Calculated properties

[vdW-DF-C09] HfZrBa₂O₆ in #123, with the lattice vectors of Ba₂ZrTiO₆: calculated band gap = 3.29 eV
[rigid-ion Morse (force field)] Zr2GeSiO8 in I-4, -3% uniaxial strain along [100]: energy relative to the unstrained cell = 10.85 meV/atom, uniaxial stress, positive in tension = -11.08 GPa
[r2SCAN+rVV10] Si₃C₂Ge in #8 (remark: doubtful: it includes the strain energy of another functional's geometry): formation energy = 0.15 eV/atom
[r2SCAN meta-GGA] Zn3TeO6 in R3: electron effective mass = 0.26 m_e
[DFT (PBE)] Sn₂GeSi₃N₈ in #6, -2.4% uniaxial strain parallel to [001]: energy relative to the unstrained cell = 4.071 meV/atom, uniaxial stress, positive in tension = -3.829 GPa
[DFT (PBE)] Y₂SSe₂ in #187, with the lattice vectors of La₂SSe₂: calculated smallest direct gap = 1.652 eV
[DFT (PBE)] ZnMg₃Te₄ in #215, under biaxial strain of -1% in the (111) plane: volume = 32.8 Å³/atom
[SevenNet-0+D3(BJ) (machine-learned potential)] SiO₂ in #182, under biaxial strain of +2.4% in the (101̄0) plane: volume = 16.4 Å³/atom [experiment: unstrained SiO2 (P3221): volume = 12.58 Å³/atom (298 K, diffraction)]
[r2SCAN meta-GGA] Mn2Co2N in Cmmm: magnetic moment = 1.64 μB/atom
[HSE06@PBE] Pb5Ge3O8 in Cm, -1% biaxial strain in the (010) plane: calculated band gap = 1.73 eV
[DFT (PBEsol)] Mg2CdZn2O5 in R3m, -3% uniaxial strain along [0001]: hole mass (harmonic mean over directions) = 0.694 m_e, energy relative to the unstrained cell = 6.167 meV/atom, uniaxial stress, positive in tension = -4.918 GPa
[r2SCAN meta-GGA] BiLiO₃ in #167: calculated smallest direct gap = 0.875 eV [experiment: BiLiO3 (Pccn): band gap = 1.63 eV]
[WC] Al₁₀Ni₃Rh₂ in #123: density of states within about 0.4 eV of the Fermi level = 0.413 states/eV per atom
[DFT (PBEsol)] Ti₂NbHfSi₄ in #47, under biaxial strain of +0.75% in the (100) plane: volume = 15.4 Å³/atom
[LDA (VWN)] SnTiS₄, sheet: density of states within about 0.2 eV of the Fermi level = 0.151 states/eV per atom
[DFT (PBEsol)] NbTa₅N₆ in #174, +2.4% uniaxial strain parallel to [112̄0]: lattice constant a = 5.185 Å, lattice constant c = 5.774 Å, density = 13.16 g/cm³, mean distance to the nearest neighbour = 2.082 Å, shortest distance from N to its first shell of neighbours = 2.040 Å, longest distance from N to its first shell of neighbours = 2.181 Å
[DFT (PBEsol)] NbMnSi₂ in #4, -0.8% uniaxial strain parallel to [010]: magnetic moment = 0.26 μB/atom
[DFT (PBE)] Ga₂InAs₃ in #186: density = 5.156 g/cm³, mean distance to the nearest neighbour = 2.523 Å, lattice constant a = 4.156 Å, lattice constant c = 20.63 Å, mean distance from the As site to its 4 nearest neighbours = 2.558 Å
[DFT-LDA] InAl2F9 in P4/mmm, at 1.5 GPa: electron effective mass = 0.68 m_e
[r2SCAN meta-GGA] Zr₂PbBaO₆ in #123: bulk modulus = 167 GPa
[DFT-LDA] TaWSe4 in Pmmn, +2% uniaxial strain along [001] (remark: doubtful): density of states within about 0.4 eV of the Fermi level = 0.463 states/eV per atom
[DFT (PBE)] BiNbLi₂O₆ in #148, under biaxial strain of +0.75% in the (0001) plane: electron effective mass = 0.74 m_e
[r2SCAN meta-GGA] ZrCaSi₂ in #38, with the lattice vectors of SrZrSi₂: density of states at the Fermi level = 0.419 states/eV per atom, mean Fermi velocity = 4.765 10⁵ m/s
[DFT (PBEsol)] Mo₃Nb in #65: bulk modulus = 255 GPa